Computed values

With DFT-r2SCAN, we obtain for tetragonal NaAgTe (P4/nmm) an electron effective mass m* of 0.13 mₑ.
With DFT-PBEsol, we obtain for monoclinic Nb3WO8 (P2/m) (ε_[010] = -1%, uniaxial) a density of states N(E) averaged over approximately EF ± 0.4 eV of 0.422 states/eV per atom and a uniaxial tensile stress (negative in compression) of -3.038 GPa.
Calculations on orthorhombic VTa2NbC4 (Pmm2) (ε_[100] = -0.75%, uniaxial) with DFT (LDA) yield a ΔE vs. the undeformed cell of 0.971 meV per atom and a uniaxial tensile stress (negative in compression) of -3.781 GPa.
Calculations on trigonal Ca2SiO4 (P-3m1) with rigid-ion Morse (force field) yield a mean atomic volume of 13.2 Å³/atom. In the lab, Ca2SiO4 (P21/c) shows a volume of 12.36 Å³/atom (diffraction).
With DFT-PBE, we obtain for trigonal ordered Hg0.25Zn0.75S0.5Se0.5 (P3m1) a theoretical density of 5.490 g/cm3, an average nearest-neighbor distance of 2.442 Å, a cell length a of 4.019 Å, a c of 13.38 Å and a mean distance between the mercury site and the 4 closest atoms of 2.616 Å.
Calculations on LiMnRhO4 (Imma) (-1% uniaxial strain along [100]) with DFT-PBEsol yield a net spin moment of 0.43 Bohr magnetons per atom.
Calculations on trigonal In4Ga2PAs5 (P3m1) with DFT-PBEsol yield a mean atomic volume of 25.9 Å³/atom.
With DFT-r2SCAN, we obtain for cubic SnS (Fm-3m) (in the PbS lattice) a G_VRH of 28.63 GPa, a Young's modulus (Voigt–Reuss–Hill average) of 69.75 GPa, a single-crystal elastic constant C11 of 97.42 GPa, a single-crystal elastic constant C12 of 13.12 GPa, a single-crystal elastic constant C44 of 22.00 GPa and a Poisson's ratio (Hill) of 0.218. Experimentally, unstrained SnS (Pnma) has a shear modulus of 23.11 GPa (polycrystal, 97% dense, ultrasonic speeds), a Young's modulus of 39.6 GPa (ultrasonic pulse echo) and a Poisson's ratio of 0.37 (ultrasonic pulse echo).
With DFT-PBEsol, we obtain for hexagonal ordered Ta0.8Nb0.2P (P-6m2) a single-crystal elastic constant C44 of 211.5 GPa, a Poisson's ratio (Hill) of 0.246, a polycrystalline longitudinal sound velocity of 6.081 km/s, a polycrystalline transverse sound velocity of 3.529 km/s and a Debye temperature derived from elastic moduli of 467.7 K.
With DFT-PBE, we obtain for monoclinic CoAuTe4 (P2_1/c) (remark: doubtful: it includes the strain energy of another functional's geometry) a formation energy of -0.09 eV per atom.
With DFT-r2SCAN, we obtain for cubic AgAu2In (F-43m) a mean atomic volume of 18.4 Å³/atom.
Calculations on monoclinic CdSnGe2O7 (C2) (ε_[100] = +2%, uniaxial) with DFT-r2SCAN yield a longest O bond length in the first coordination shell of 1.772 Å and an average lateral strain of -0.691 %.
With DFT-PBEsol, we obtain for a two-dimensional (2D) nanosheet of BiI3 an electron affinity of 3.92 eV.
With PBEsol+D3(BJ), we obtain for orthorhombic CuAuTe (Cmcm) (remark: doubtful: it includes the strain energy of another functional's geometry) a formation energy of 0.19 eV per atom.
With DFT-PBE, we obtain for hexagonal Al2S3 (P6_1) (at a pressure of 2 GPa) a calculated direct gap Eg,dir of 3.280 eV. Measurements on Al2S3 (α, P61) at ambient pressure find a band gap of 4.1 eV (300 K).
Calculations on hexagonal NbIr2 (P6_422) (at a pressure of 4.5 GPa) with DFT-PBE yield a density of states N(E) averaged over approximately EF ± 0.2 eV of 1.021 states/eV per atom.